{"formula": "TiZnBi", "sg": "I4/mmm", "case": "+5.4% shear strain between [110] and [001]", "xc": "DFT-PBEsol", "remark": "without LO-TO splitting", "maximum zone-center phonon frequency (no LO-TO splitting) [1/cm]": 267}
{"formula": "tetragonal Sb1 Ta1 Y1", "sg": "P4/nmm", "xc": "DFT-HSE06", "remark": "without LO-TO splitting", "maximum zone-center phonon frequency (no LO-TO splitting) [1/cm]": 203}
{"formula": "rhombohedral Ge2 Mg1 O7 Zn4", "sg": "R3m", "xc": "MACE-MPA-0 (machine-learned potential)", "remark": "without LO-TO splitting", "maximum zone-center phonon frequency (no LO-TO splitting) [1/cm]": 550}
{"formula": "tetragonal In1 Sr4 Zn1", "sg": "P4/mmm", "case": "+1.2% axial strain in the [001] direction", "xc": "DFT-HSE06", "remark": "without LO-TO splitting", "maximum zone-center phonon frequency (no LO-TO splitting) [1/cm]": 112}
{"formula": "hexagonal lead telluride", "sg": "P6_3/mmc", "case": "biaxial ε_∥ = -1.2%, (11-20) plane", "expt.": "unstrained PbTe (rocksalt, Fm-3m): highest zone-centre phonon = 25.81 cm⁻¹ (single crystal, 100 K, inelastic neutron scattering)", "xc": "MACE-MPA-0 (machine-learned potential)", "remark": "without LO-TO splitting", "maximum zone-center phonon frequency (no LO-TO splitting) [1/cm]": 100}
{"formula": "Cu2Te", "sg": "C2/m", "xc": "rVV10", "remark": "without LO-TO splitting", "maximum zone-center phonon frequency (no LO-TO splitting) [1/cm]": 209}
{"formula": "triclinic Cd2 S2 Se1 Zn1", "sg": "P1", "xc": "PET-OMAD-S (machine-learned potential)", "remark": "without LO-TO splitting", "maximum zone-center phonon frequency (no LO-TO splitting) [1/cm]": 310}
{"formula": "tetragonal Hf3 Pd1", "sg": "P4/mmm", "xc": "PET-OMat-S (machine-learned potential)", "remark": "without LO-TO splitting", "maximum zone-center phonon frequency (no LO-TO splitting) [1/cm]": 147}